crystal; space group; case; theory; remark; result; measured
BaCo2N2; I4/mcm; (101) surface, 10.0 Å film; HSE; doubtful: it includes the strain energy of another functional's geometry; surface energy 0.9 J m⁻²; -
MgAg4Al2; R-3m; (0001) surface, 6.9 Å film; HSE; -; DOS near E_F (about ±0.2 eV) 0.230 states/eV per atom; -
PuAl4; Imma; -; DFT-LDA; "not the ground state; doubtful: it includes the strain energy of another functional's geometry"; ΔE_f -0.3 eV/atom; formation enthalpy -180.8 kJ/mol, or -0.3747 eV/atom (solution calorimetry)
rocksalt potassium bromide; Fm-3m; -; DFT-LDA; -; calculated bandgap energy 4.0 eV; band gap 7.5 eV
Mg2NiO3; P-3m1; -; HSE; -; net magnetic moment μ 0.3 μB/atom; -
potassium sodium lead chloride (K2NaPb2Cl8); P-1; -; r²SCAN; -; "DOS near E_F (about ±0.4 eV) 0.271 states/eV per atom; ΔH_mix relative to K3Pb2Cl8 (P-1) and Na3Pb2Cl8 (P-1) -2.039 meV/atom"; -
MnNi2Ga3; P4/mmm; (110) surface, 7.7 Å film; HSE; doubtful; DOS near E_F (about ±0.2 eV) 0.309 states/eV per atom; -
molybdenum nitride trichloride; P-1; sheet, 2L; vdW-DF2; -; E_vac − E_CBM 6.2 eV; -
rubidium sodium iridium bromide (Rb2NaIrBr6); C2/m; -; GGA-PBEsol; -; mean atomic volume 33 Å³ per atom; -
Cr3Si-type Nb3Rh; -; W substitutional on Nb (W_{Nb}), on 1 of 24 sublattice sites; HSE; -; DOS near E_F (about ±0.4 eV) 0.584 states/eV per atom; -
cubic BAs; F-43m; -; GGA-PBEsol; -; "threshold energy for strong absorption (10 per micrometer) 3.296 eV; power reflection coefficient at 589 nm 30.38 %; refractive index n (λ = 589 nm) 3.456; extinction coefficient at 589 nm 0.000; refractive index n (λ = 193 nm) 2.245; extinction coefficient at 193 nm 3.268"; refractive index 3.04 (at 908 nm, Fabry-Perot interference)
cesium actinium sulfide (CsAcS2); R-3m; (11-20) slab, 8.9 Å slab; r²SCAN; -; E_vac − E_CBM 1.4 eV; -
Sb4STe5; Cm; sheet, 3 layers; HSE06+D3; doubtful; E_vac − E_CBM 4.1 eV; -
tungsten ruthenium silicide (WRu5Si4); P4/mmm; -; optPBE-vdW; -; DOS near E_F (about ±0.4 eV) 0.313 states/eV per atom; -
Ca3SiN3; R-3; -; r²SCAN; -; effective mass of electrons 1.53 m0; -
Tl5Te2Br; I4/mcm; S substituting for Br, 1 in 4; GGA-PBEsol; -; energy of substitution 1.3 eV; -
barium magnesium oxide (BaMg2O3); Immm; (100) slab, 8.9 Å slab; r²SCAN+D3(BJ); -; E_vac − E_CBM 1.5 eV; -
TiNb4WC4; P-1; Sc substituting for Ti, 1 in 4; HSEsol; -; DOS near E_F (about ±0.4 eV) 0.295 states/eV per atom; -
niobium vanadium oxide (NbVO5); P2_1/m; (010) slab, 3.7 Å slab; HSE; -; calculated direct band gap 3.903 eV; -
Au3CuSn3 intermetallic; R-3; -; GGA-PBEsol; -; mean atomic volume 21 Å³ per atom; -
CaLaPd4Ga2 intermetallic; P-6m2; -; WC; -; DOS near E_F (about ±0.2 eV) 0.503 states/eV per atom; -
BaAg2Bi2; P4/nmm; (100) surface, 4.9 Å film; GGA-PBEsol; -; surface energy 0.6 J m⁻²; -
W2V2S5Te3; P3m1; -; HSE; -; "DOS near E_F (about ±0.4 eV) 0.171 states/eV per atom; DOS spin polarization near E_F 19.92 %; largest atomic spin magnetic moment 1.293 μ_B"; -
strontium palladium oxide (Sr2PdO4); Pbam; -; MACE-MPA-0+D3(BJ) (machine-learned potential); -; mean atomic volume 14 Å³ per atom; -